Calculated properties

DFT (LDA) run on In2O3 [C2/m] finished: computed smallest direct gap = 0.757 eV [experiment: In2O3 (Ia-3): band gap 2.93 eV (single crystal, photoelectron spectroscopy)]
AM05 run on La2Ni4GaSi3 [#115], neutral gallium antisite on the nickel site (Ga_Ni) (site 2 of 3), cell size N_atoms = 30 finished: D(E) averaged from about 0.4 eV below to about 0.4 eV above EF = 0.629 states/eV per atom
r2SCAN+rVV10 run on TaW3S7Te [#156], sulfur-site bromine (Br_S) (site 4 of 7), site fraction 1/28 finished: D(E) averaged from about 0.4 eV below to about 0.4 eV above EF = 0.272 states/eV per atom
r2SCAN+rVV10 run on cobalt phosphosulphide [#31] finished: harmonic average of the effective mass of holes over crystal directions = 0.373 m_0
HSE06+D3(BJ) run on TaMo4S6Se4 [#8], selenium-site iodine (I_Se) (site 2 of 4), site fraction 1/8 finished: D(E) averaged from about 0.4 eV below to about 0.4 eV above EF = 0.113 states/eV per atom
MACE-MPA-0 (machine-learned potential) run on Sc4As3Te [#65], scandium-site molybdenum (Mo_Sc) (next to 5 As and 1 Te), site fraction 1/16 finished: substitution energy = 3.7 eV
DFT-PBEsol run on TiMo2Al8 [#8], titanium-site zirconium (Zr_Ti), site fraction 1/5 finished: D(E) averaged from about 0.4 eV below to about 0.4 eV above EF = 0.442 states/eV per atom
HSE12s run on SrPdIn [P-6m2] finished: D(E) averaged from about 0.4 eV below to about 0.4 eV above EF = 0.540 states/eV per atom
SOGGA11 run on Ag6InSb [#123], silver-site gold (Au_Ag) (next to 8 Ag, 2 In and 2 Sb), site fraction 1/24 (remark: doubtful: it includes the strain energy of another functional's geometry) finished: substitution energy = -0.1 eV
DFT-PBEsol run on TlSe-type InGaTe2, indium-site silicon (Si_In), site fraction 1/8 (remark: doubtful: the cell's symmetry or starting geometry may have kept it from a lower structure) finished: substitution energy = 2.1 eV
DFT-r2SCAN run on Ba2Sr2RhAu [#115] finished: volume = 37 Å3/atom
r2SCAN+D3(BJ) run on Bi2Te3-type indium sesquitelluride [#166], indium-site gold (Au_In), with 7.14% gold finished: D(E) averaged from about 0.4 eV below to about 0.4 eV above EF = 0.341 states/eV per atom
rev-vdW-DF2 run on B5PAs2Sb2 [#44], neutral oxygen interstitial (O_i), pure-element reservoirs, 50-atom supercell (remark: doubtful: it includes the strain energy of another functional's geometry) finished: formation enthalpy = -1.8 eV
WC run on LaYAgZn [P4mm], (110) surface, 10.2 Å film (remark: doubtful: it includes the strain energy of another functional's geometry) finished: γ_surf = 1.2 J/m²
r2SCAN+D3(BJ)+SOC run on La3Ga6SiGe5 [#146] finished: D(E) averaged from about 0.4 eV below to about 0.4 eV above EF = 0.320 states/eV per atom
DFT-r2SCAN run on PdAl [P213], Mg substituting for Pd, 1 in 16 finished: D(E) averaged from about 0.4 eV below to about 0.4 eV above EF = 0.173 states/eV per atom
DFT-r2SCAN run on Cd5HgSSe5 [R3], neutral H interstitial, 24-atom cell finished: maximum host-atom displacement Δr_max = 0.586 Å
HSE12s run on Ag2ZrCl6 [#148] finished: computed E_gap = 4.3 eV
DFT-r2SCAN run on KInS (001) [#63], slab thickness = 9.0 Å finished: γ_surf = 0.2 J/m²
r2SCAN+rVV10 run on Hf2NbS3Te3 [#156], tellurium-site antimony (Sb_Te) (site 2 of 3), site fraction 1/12 (remark: doubtful) finished: substitution energy = 1.3 eV
DFT-PBEsol run on Ga3N2P [#44] finished: D(E) averaged from about 0.4 eV below to about 0.4 eV above EF = 0.029 states/eV per atom
SCAN+rVV10 run on NaMoF6 (001) [#225], slab thickness = 12.5 Å (remark: doubtful: it includes the strain energy of another functional's geometry) finished: γ_surf = 0.0 J/m²
DFT-PBEsol run on CaYO2Cl (010) [#12], slab thickness = 5.9 Å finished: VBM depth below vacuum = 5.1 eV
HSE12s run on La3GeSe2 [#12], germanium-site antimony (Sb_Ge), site fraction 1/5 finished: D(E) averaged from about 0.4 eV below to about 0.4 eV above EF = 0.311 states/eV per atom
DFT (LDA) run on Ti2Al, (010)-oriented film, ~9 Å thick finished: D(E) averaged from about 0.2 eV below to about 0.2 eV above EF = 1.262 states/eV per atom
DFT-r2SCAN run on Ag6ZnO8 [Fm-3m] finished: D(E) averaged from about 0.4 eV below to about 0.4 eV above EF = 0.450 states/eV per atom
DFT-HSE06 run on ScAu4Zn3 [#123], neutral zinc vacancy (V_Zn) (site 2 of 3), cell size N_atoms = 32 finished: D(E) averaged from about 0.4 eV below to about 0.4 eV above EF = 0.279 states/eV per atom
r2SCAN+SOC run on Au3GaSn (001) [#11], slab thickness = 8.6 Å finished: vacuum work function = 4.4 eV
DFT-HSE06 run on CdHgS2 (100) [#33], slab thickness = 7.2 Å finished: mean nearest-neighbor separation = 2.464 Å, height difference between the highest and lowest nuclei in the film = 5.299 Å, shortest interatomic distance = 2.422 Å
SevenNet-l3i5 (machine-learned potential) run on Ir8Pt (100) [#139], slab thickness = 12.2 Å finished: γ_surf = 2.5 J/m²
HSE12 run on DyNi2Ge2 [I4/mmm] finished: net magnetic moment μ = 1.0 μB/atom
DFT-r2SCAN run on La2Rh4ZnGe3 [#21], germanium-site tin (Sn_Ge) (4-fold site), site fraction 1/9 finished: unit cell dimension a = 6.001 Å, lattice constant b = 6.005 Å, cell length c = 10.41 Å, mean distance between the dopant and its 4 nearest neighbours = 2.677 Å, volume change per atom = 1.333 %